AgCuScY in P4mm, #99 / r2SCAN / small-sphere absorption in water over the 400–700 nm range: 29 μm²/μm³ / small-sphere absorption in water over the 700–1350 nm range: 8.0 μm²/μm³
NiFe in P-6m2, #187 / r2SCAN / mean Bader atomic volume of iron: 10.8 Å3 / mean Bader atomic volume of nickel: 11.4 Å3
Hf4PtAl in I422 / r2SCAN / Hf 5d partial density of states at the Fermi level per eV per Hf atom: 1.09 / Pt 5d partial density of states at the Fermi level per eV per Pt atom: 0.25 / Al 3p partial density of states at the Fermi level per eV per Al atom: 0.32
AlMgKH6 in P312, #149 / r2SCAN / mean Bader atomic volume of potassium: 22.8 Å3 / mean Bader atomic volume of magnesium: 5.7 Å3 / mean Bader atomic volume of aluminum: 4.5 Å3 / mean Bader atomic volume of hydrogen: 13.9 Å3
CuPt3Ca2Sb4 in P-4m2, #115 / r2SCAN / unscreened intraband plasma energy: 4.12 eV / minimum unscreened ħω_p over polarizations: 3.52 eV / energy of the lowest plasmon mode: 14.23 eV / quasi-static Q_LSPR (−ε_1/ε_2) at 633 nm: 0.26 / solar absorptivity of the opaque material: 44 % / light transmittance τ_v of a 10 nm layer: 46 %
C13H8Br2O in Ccc2, #37 / r2SCAN+rVV10 / NN C–H separation: 1.08 Å / NN C–O separation: 1.23 Å / closest C–C contact distance: 1.39 Å / NN C–Br separation: 1.89 Å
LaPt2Au10 in Fmmm / r2SCAN / CIELAB lightness: 79 / CIELAB a*: 0.00 / colour coordinate b*: 2 / C*_ab: 2
PuAlSiH in P-6m2 / r2SCAN / main component V_zz of the EFG tensor at Al: 2.44 ×10²¹ V/m² / Al-site field-gradient asymmetry parameter: 0.04 / magnitude of the Al quadrupole coupling constant: 8.64 MHz / max. NQR freq. (Al): 2.59 MHz / main component V_zz of the EFG tensor at Si: -0.12 ×10²¹ V/m² / Si-site field-gradient asymmetry parameter: 0.46
Co2PrAs2 in I4/mmm, #139 / r2SCAN / magnetic moment at the cobalt sites with 4f moments omitted: 0.99 μ_B
TlKRb2Cl4 in P2/m, #10 / r2SCAN+rVV10 / energy above the convex hull: 14 meV atom⁻¹ / E_coh: 3.28 eV per atom / crystal density: 3.48 g/cc / E_form (SOC): -1.980 eV per atom
Ag5In in C2/m / r2SCAN / elastic constant C44: 22.3 GPa / elastic constant C55: 21.2 GPa / elastic constant C66: 32.7 GPa / elastic constant C15: 14.1 GPa / elastic constant C25: -14.7 GPa / elastic constant C35: 1.3 GPa
CsCrVCl6 in P312 / r2SCAN+U+rVV10 / electron occupation of the 5p subshell per cesium atom: 6.0 / occupied Cs 5p band center relative to the valence band maximum: -8.20 eV / electron occupation of the 3d subshell per chromium atom: 4.4 / occupied Cr 3d band center relative to the valence band maximum: -3.71 eV / electron occupation of the 3d subshell per vanadium atom: 3.6 / occupied V 3d band center relative to the valence band maximum: -0.90 eV
Mn4Nb3Ta in P4/mmm, #123 / r2SCAN / mean Bader atomic volume of tantalum: 14.6 Å3 / mean Bader atomic volume of niobium: 14.2 Å3 / mean Bader atomic volume of manganese: 14.1 Å3
ZrLaSb in I4/mmm, #139 / r2SCAN+rVV10 / NN Zr–Sb separation: 3.05 Å / NN La–Sb separation: 3.25 Å
PdTiAs in P-62m, #189 / r2SCAN / modulus of rigidity (G): 63.6 GPa / elastic modulus: 167 GPa / transverse contraction ratio: 0.32 / crystal density: 8.02 g/cc / bulk modulus (K): 151 GPa / universal elastic anisotropy (A_U): 0.08
Ni5ZrSc4 in P4/mmm, #123 / r2SCAN / average QTAIM charge of Sc: 1.49 e / average QTAIM charge of Zr: 1.43 e / average QTAIM charge of Ni: -1.48 e
Ag2Na4SbP in Amm2, #38 / r2SCAN shifted to the HSE06 gap / calculated E_onset − E_g: 0.39 eV / direct absorption edge (α = 10 μm⁻¹): 1.69 eV / direct contribution to the absorption coefficient at 589 nm: 24 per μm / ideal solar cell efficiency for a 0.5 μm thick absorber with direct absorption only: 25.9 %
BiTlO2 in C2/c, #15 / r2SCAN+rVV10 / energy above the convex hull: 31 meV atom⁻¹ / E_coh: 3.73 eV per atom / crystal density: 9.05 g/cc / E_form (SOC): -0.954 eV per atom
VTiSi in Pnma, #62 / r2SCAN / mean Bader atomic volume of titanium: 10.7 Å3 / mean Bader atomic volume of vanadium: 12.1 Å3 / mean Bader atomic volume of silicon: 20.0 Å3
Y2O2S in Immm, #71 / HSE06 / calculated band gap E_g: 4.1 eV; vs experiment: Y2O2S (P-3m1): band gap = 4.6 eV
Au4PdMg5 in P4/mmm, #123 / r2SCAN / Pd 4d partial density of states at the Fermi level per eV per Pd atom: 0.15 / Au 5d partial density of states at the Fermi level per eV per Au atom: 0.046
LiCu2PdCl6 in P1 / r2SCAN / energy above the convex hull: 53 meV atom⁻¹ / E_coh: 3.04 eV per atom / crystal density: 3.51 g/cc
C6H12Cl4N2O2Sn in P-1 / r2SCAN+rVV10 / electron occupation of the 3p subshell per chlorine atom: 5.4 / occupied Cl 3p band center relative to the valence band maximum: -1.35 eV
Sn2NiCa in Cmcm, #63 / r2SCAN / modulus of rigidity (G): 32.5 GPa / elastic modulus: 83.5 GPa / transverse contraction ratio: 0.28 / crystal density: 6.43 g/cc / bulk modulus (K): 61.2 GPa / universal elastic anisotropy (A_U): 0.75
ScLiNa2F6 in P21/c, #14 / r2SCAN / formation energy: -3.5 eV per atom
Ga2Ca3Sr in Pmc21, #26 / r2SCAN / cell volume per atom: 31 Å^3/atom
RhMoTa2 in P4/mmm, #123 / r2SCAN / DOS at the Fermi level: 0.64 per eV per atom
K2Pu2Cl7 in Cmmm / r2SCAN+rVV10 / Pu magnetic moment: 5.14 μ_B
RuPbF5 in C2/c, #15 / r2SCAN / formation energy: -2.1 eV per atom
BiSn2In in P4/mmm, #123 / r2SCAN+rVV10 / main component V_zz of the EFG tensor at In: -0.60 ×10²¹ V/m² / In-site field-gradient asymmetry parameter: 0.00 / magnitude of the In quadrupole coupling constant: 11.1 MHz / max. NQR freq. (In): 1.85 MHz / main component V_zz of the EFG tensor at Sn: -2.27 ×10²¹ V/m² / Sn-site field-gradient asymmetry parameter: 0.90
Mn4CoCuS8 in F-43m, #216 / r2SCAN / NN Co–S separation: 2.23 Å / NN Cu–S separation: 2.25 Å / NN Mn–S separation: 2.41 Å
Ga4Pt4Sr3 in Immm, #71 / r2SCAN / small-sphere absorption in water over the 400–700 nm range: 26 μm²/μm³ / small-sphere absorption in water over the 700–1350 nm range: 7.4 μm²/μm³